Calculated properties

Compound, Symmetry, Case, Method, Remark, Result, expt.
Au, Fm-3m, -, DFT-PBE, -, Poisson's ratio (Hill average) 0.432; longitudinal speed of sound in a polycrystal 3.030 km/s; transverse speed of sound in a polycrystal 1.050 km/s; elastic Debye temperature 135.1 K, "Poisson's ratio 0.42 (fcc), longitudinal speed of sound 3.24 km/s (polycrystal, 295 K), transverse speed of sound 1.2 km/s (approximate), Debye temperature 165 K (low-temperature value)"
BaHg2As2, I4/mmm, "+2.4% uniaxial strain along [110], other dimensions held", DFT-PBEsol, -, computed band gap 0.00 eV, -
In4Ga2P3Sb3, Cm, +0.8% biaxial strain in the (001) plane, DFT-PBEsol, -, longest distance from Ga to its first shell of neighbours 2.677 Å; strain normal to the (001) plane -0.692 %, -
LaMn2Ge2, I4/mmm, -3% biaxial strain in the (001) plane, DFT-PBEsol, -, net magnetic moment 0.84 μB/atom, "unstrained LaMn2Ge2 (ThCr2Si2 type, I4/mmm): saturation moment per atom 0.6 μB (powder, 4.2 K, at 20 kOe, Faraday method)"
Pd, Fm-3m, at 1.5 GPa, DFT-PBE, -, computed band gap 0.00 eV, "Pd (Fm-3m) at ambient pressure: band gap 0 eV (a metal, no gap)"
β-H2CoO2, -, -0.8% biaxial strain in the (0001) plane, r2SCAN+rVV10, -, strain normal to the (0001) plane 0.702 %, -
Cs2Pb2Cl3Br3, P-4m2, +3% biaxial strain in the (001) plane, DFT-PBE, doubtful, energy relative to the unstrained cell 9.663 meV/atom, -
wurtzite AlAs, P6_3mc, -, DFT-PBEsol, -, density 3.685 g/cm³; mean distance to the nearest neighbour 2.459 Å; lattice constant a 4.011 Å; lattice constant c 6.593 Å; mean distance from the As site to its 4 nearest neighbours 2.462 Å, AlAs (F-43m): density 3.73 g/cm³ (300 K)